{"compound": "triclinic Ag3CuHg2S8Si2", "space_group": "#1", "system": "at 1 gigapascals", "method": "M06-HF", "computed lowest direct band-gap energy E_dir [eV]": 7.032}
{"compound": "MgLa2FeO6", "space_group": "C2/m", "system": "at 6 GPa", "method": "r²SCAN", "mean atomic volume [Å³/atom]": 11.1}
{"compound": "cubic BCo3Sn", "space_group": "#221", "method": "DFT-LDA", "mean atomic volume [Å³/atom]": 10.9}
{"compound": "triclinic C4H20B4Cl2N2O6", "space_group": "#2", "system": "at 3 gigapascals", "method": "HSE06+D3(BJ)", "remark": "doubtful", "hole effective mass (harmonic mean over directions) [m_e]": 4.671}
{"compound": "hexagonal tungsten (W)", "space_group": "#194", "method": "GGA-PBEsol", "electronic DOS in a window of about ±0.2 eV centered on the Fermi energy [states/eV per atom]": 0.999, "average Fermi velocity [10⁵ m/s]": 5.234, "energy per atom referenced to the Pm-3n structure [meV/atom]": 414.9}
{"compound": "monoclinic C3H5ClN2Se", "space_group": "#14", "method": "HSE06+D3", "remark": "doubtful", "hole effective mass (harmonic mean over directions) [m_e]": 3.735}
{"compound": "monoclinic AsCdCuLaP", "space_group": "#8", "method": "HSE", "computed lowest direct band-gap energy E_dir [eV]": 1.478}
{"compound": "cubic As2Ir2O7", "space_group": "#227", "method": "r²SCAN", "reflectance at 589 nm [%]": 18.01, "extinction coefficient at 589 nm": 0.970, "refractive index n (λ = 193 nm)": 1.918}
{"compound": "PuCoC2", "space_group": "Amm2", "system": "+2.25% biaxial strain in the (001) plane", "method": "GGA-PBEsol", "electronic DOS in a window of about ±0.2 eV centered on the Fermi energy [states/eV per atom]": 1.812, "average Fermi velocity [10⁵ m/s]": 0.801, "spin polarization near EF [%]": 86.36, "largest atomic spin magnetic moment [μ_B]": 4.377, "E(ε) − E(0) [meV/atom]": 9.379, "average in-plane stress (tensile positive) [GPa]": 5.566}
{"compound": "tetragonal FeMn2Pb", "space_group": "#123", "method": "GGA-PBEsol", "remark": "doubtful", "mean atomic volume [Å³/atom]": 14.6}
{"compound": "orthorhombic RhSbTe", "space_group": "#31", "method": "AM05", "mean atomic volume [Å³/atom]": 22.6}
{"compound": "trigonal Br6NbV", "space_group": "#162", "method": "MS0", "remark": "doubtful: it includes the strain energy of another functional's geometry", "ΔEf [eV/atom]": -1.15}
{"compound": "trigonal HfMo2N4Nb", "space_group": "#164", "system": "P-3m1-ordered, unlike-pair fraction 33%", "method": "GGA-PBEsol", "D_calc [g/cm3]": 10.43, "mean nearest-neighbour (NN) spacing [angstrom]": 2.158, "a [angstrom]": 2.959, "c lattice constant [angstrom]": 21.80}
{"compound": "wurtzite gallium(III) phosphide", "space_group": "#186", "system": "at 6 gigapascals", "experiment": "GaP (F-43m) at ambient pressure: volume = 20.24 Å³/atom (diffraction)", "method": "SCAN+rVV10", "mean atomic volume [Å³/atom]": 18.9}
{"compound": "monoclinic GaSe2Te2TlZn", "space_group": "#5", "system": "same cell size and shape as ZnInGaSe2Te2", "method": "HSE", "effective mass of electrons [m_e]": 0.19}
{"compound": "rhombohedral BiCl6InRb2", "space_group": "#146", "method": "GGA-PBEsol", "ΔEf [eV/atom]": -1.41}
{"compound": "monoclinic Mg2Pb3S5", "space_group": "#12", "method": "HSE", "mean atomic volume [Å³/atom]": 23.2}
{"compound": "2H-copper(I) aluminate", "system": "under +2.25% shear between [1-100] and [0001]", "method": "r²SCAN", "E(ε) − E(0) [meV/atom]": 0.654, "shear stress [GPa]": 0.928}
{"compound": "ZrRuSi", "space_group": "P-62m", "experiment": "volume = 15.78 Å³/atom (diffraction)", "method": "r²SCAN", "mean atomic volume [Å³/atom]": 15.9}
{"compound": "tetragonal Cu3PbPd4", "space_group": "#139", "method": "PET-MAD-S 1.6 (machine-learned potential)", "ΔEf [eV/atom]": -0.17}
{"compound": "trigonal BiGeLiTe3", "space_group": "#156", "method": "HSE", "computed electronic band gap [eV]": 1.32}
{"compound": "wurtzite tin carbide", "method": "r²SCAN", "D_calc [g/cm3]": 6.752, "mean nearest-neighbour (NN) spacing [angstrom]": 2.183, "a [angstrom]": 3.566, "c lattice constant [angstrom]": 5.839, "shortest interatomic distance involving Sn [angstrom]": 2.183}
{"compound": "monoclinic BrCl2IMn2", "space_group": "#8", "system": "parallel spins", "method": "B3PW91", "largest atomic spin magnetic moment [μ_B]": 4.562}
{"compound": "orthorhombic CoFe5Pd4", "space_group": "#65", "method": "DFT-LDA", "computed electronic band gap [eV]": 0.00}